r2SCAN+U gives ZnNiSiO4 in Cmcm a K/G of 2.33, a longitudinal wave speed c_L of 7.34 km s⁻¹, a speed of sound (transverse waves) of 3.83 km s⁻¹, an average sound velocity of 4.29 km s⁻¹, a Debye characteristic temperature of 589 K and a minimum phonon thermal conductivity of 1.8 W/m-K.

r2SCAN meta-GGA gives Ca6CuZn in I4/mmm (remark: metallic, and in good metals electrons carry most of the heat) a K/G of 1.72, a longitudinal wave speed c_L of 4.26 km s⁻¹, a speed of sound (transverse waves) of 2.44 km s⁻¹, an average sound velocity of 2.71 km s⁻¹, a Debye characteristic temperature of 252 K and a minimum phonon thermal conductivity of 0.50 W/m-K.

r2SCAN meta-GGA gives MoAl3 in C2/m (remark: metallic, and in good metals electrons carry most of the heat) a K/G of 1.37, a longitudinal wave speed c_L of 7.70 km s⁻¹, a speed of sound (transverse waves) of 4.68 km s⁻¹, an average sound velocity of 5.17 km s⁻¹, a Debye characteristic temperature of 625 K and a minimum phonon thermal conductivity of 1.6 W/m-K.

r2SCAN meta-GGA gives GdPtGe in Pnma (remark: metallic, and in good metals electrons carry most of the heat) a K/G of 2.20, a longitudinal wave speed c_L of 4.12 km s⁻¹, a speed of sound (transverse waves) of 2.19 km s⁻¹, an average sound velocity of 2.45 km s⁻¹, a Debye characteristic temperature of 269 K and a minimum phonon thermal conductivity of 0.65 W/m-K.

r2SCAN meta-GGA gives FrAcF4 in P4/mmm a K/G of 2.20, a longitudinal wave speed c_L of 3.47 km s⁻¹, a speed of sound (transverse waves) of 1.85 km s⁻¹, an average sound velocity of 2.07 km s⁻¹, a Debye characteristic temperature of 220 K and a minimum phonon thermal conductivity of 0.51 W/m-K.

r2SCAN meta-GGA predicts that Ti3MnNi2Al3 in P-62m (remark: metallic, and in good metals electrons carry most of the heat) has a K/G of 2.47, a longitudinal wave speed c_L of 6.50 km s⁻¹, a speed of sound (transverse waves) of 3.33 km s⁻¹, an average sound velocity of 3.74 km s⁻¹, a Debye characteristic temperature of 462 K and a minimum phonon thermal conductivity of 1.3 W/m-K.

r2SCAN meta-GGA gives Fe3Pt4Cu2 in C2/m (remark: metallic, and in good metals electrons carry most of the heat) a K/G of 2.78, a longitudinal wave speed c_L of 4.58 km s⁻¹, a speed of sound (transverse waves) of 2.26 km s⁻¹, an average sound velocity of 2.53 km s⁻¹, a Debye characteristic temperature of 316 K and a minimum phonon thermal conductivity of 0.89 W/m-K.

r2SCAN meta-GGA predicts that lanthanum nitride in Pmmn has a K/G of 2.76, a longitudinal wave speed c_L of 5.14 km s⁻¹, a speed of sound (transverse waves) of 2.54 km s⁻¹, an average sound velocity of 2.85 km s⁻¹, a Debye characteristic temperature of 320 K and a minimum phonon thermal conductivity of 0.81 W/m-K. In experiments on LaN (B1, Fm-3m), the Debye temperature is 300 K (calorimetric, computed per mole of metal atoms only, low-temperature specific heat).

r2SCAN meta-GGA gives Mg3Pt2Ga4 in C2/m (remark: metallic, and in good metals electrons carry most of the heat) a K/G of 2.43, a longitudinal wave speed c_L of 4.35 km s⁻¹, a speed of sound (transverse waves) of 2.24 km s⁻¹, an average sound velocity of 2.51 km s⁻¹, a Debye characteristic temperature of 292 K and a minimum phonon thermal conductivity of 0.75 W/m-K.

r2SCAN meta-GGA gives kesterite-type CZGSe a K/G of 2.21, a longitudinal wave speed c_L of 4.43 km s⁻¹, a speed of sound (transverse waves) of 2.35 km s⁻¹, an average sound velocity of 2.63 km s⁻¹, a Debye characteristic temperature of 280 K and a minimum phonon thermal conductivity of 0.65 W/m-K. In experiments on Cu2ZnGeSe4 (I-42m), the Debye temperature is 260 K (polycrystal, from elastic constants, from ultrasonic pulse-echo speeds of sound).

r2SCAN meta-GGA gives Ca2IrPdAl4 in Amm2 (remark: metallic, and in good metals electrons carry most of the heat) a K/G of 1.50, a longitudinal wave speed c_L of 4.79 km s⁻¹, a speed of sound (transverse waves) of 2.85 km s⁻¹, an average sound velocity of 3.15 km s⁻¹, a Debye characteristic temperature of 346 K and a minimum phonon thermal conductivity of 0.79 W/m-K.

r2SCAN meta-GGA gives potassium nitrate phase IV in Pnma a K/G of 1.75, a longitudinal wave speed c_L of 4.07 km s⁻¹, a speed of sound (transverse waves) of 2.32 km s⁻¹, an average sound velocity of 2.57 km s⁻¹, a Debye characteristic temperature of 318 K and a minimum phonon thermal conductivity of 0.83 W/m-K.